formula	space group	case	method	result	experiment
Ba2SrTi3O9	Pmm2	-	MACE-MPA-0 (machine-learned potential)	average volume per atom 13.0 Å^3/atom	-
platinum (Pt)	-	at 3 GPa	PBEsol	a 3.903 angstrom; ρ 21.79 g/cm³; average nearest-neighbor distance ⟨d_NN⟩ 2.760 angstrom; shortest Pt nearest-neighbour distance 2.760 angstrom; maximum first-shell Pt–neighbour separation r_max 2.760 angstrom; volume change -1.002 %	Pt (Fm-3m) at ambient pressure: a = 3.922 Å (diffraction); Pt (cubic, Fm-3m) at ambient pressure: density = 21450 kg/m³ (293 K)